Calculated properties

formula, space group, case, method, remark, result, experiment
pyrite-type magnesium peroxide, -, "Be-for-O substitution, 12.5% Be doping", DFT (r2SCAN), -, calculated maximum gap around the Fermi energy 2.461 eV; calculated highest occupied to lowest unoccupied eigenvalue gap 2.461 eV, "MgO2 (Pa-3): optical gap = 4.41 eV (nanostructure, UV-Vis absorption)"
orthorhombic MgSn2O5, Cmc2_1, "neutral vacant Sn site (site 2 of 2), 32 atoms per supercell", DFT (PBEsol), doubtful: the cell isn't fully relaxed, calculated maximum gap around the Fermi energy 0.823 eV; calculated highest occupied to lowest unoccupied eigenvalue gap 0.823 eV, -
AuTlBr4, C2/m, "Ga substituting for Tl, 20% Ga", GW (G₀W₀@r2SCAN), -, calculated maximum gap around the Fermi energy 2.265 eV; calculated highest occupied to lowest unoccupied eigenvalue gap 2.265 eV, -
triclinic TlGeF2Br, P-1, -, hybrid DFT (HSE06), -, calculated maximum gap around the Fermi energy 3.937 eV; calculated highest occupied to lowest unoccupied eigenvalue gap 3.937 eV, -
stannite CZTSe, -, "vanadium-for-Cu substitution, sublattice concentration 1/8", hybrid DFT (HSE06), "doubtful: the moment doesn't fit the electron count, so bands are partly filled on this k-mesh", calculated maximum gap around the Fermi energy 0.479 eV; calculated highest occupied to lowest unoccupied eigenvalue gap 0.000 eV; total spin magnetic moment of the cell 3.25 Bohr magnetons; largest local magnetic moment (spin contribution) 2.488 Bohr magnetons, "undoped Cu2ZnSnSe4 (tetragonal (kesterite or stannite), I-4): band gap = 0.93 eV (300 K, spectroscopic ellipsometry)"
monoclinic Al2Ti2GeO9, C2/m, "N-for-O substitution (site 1 of 7), sublattice concentration 1/18", hybrid DFT (HSE06), -, calculated maximum gap around the Fermi energy 2.874 eV; calculated highest occupied to lowest unoccupied eigenvalue gap 2.874 eV; total spin magnetic moment of the cell 1 Bohr magnetons; largest local magnetic moment (spin contribution) 0.638 Bohr magnetons, -
tetragonal Zn3S2Se, P-4m2, "Te-for-Se substitution, sublattice concentration 1/8", hybrid DFT (HSE06), -, calculated maximum gap around the Fermi energy 2.490 eV; calculated highest occupied to lowest unoccupied eigenvalue gap 2.490 eV, -
Ga8Te3Se3S2, Cm, -, HSE06+D3(BJ), -, calculated maximum gap around the Fermi energy 1.544 eV; calculated highest occupied to lowest unoccupied eigenvalue gap 1.544 eV, -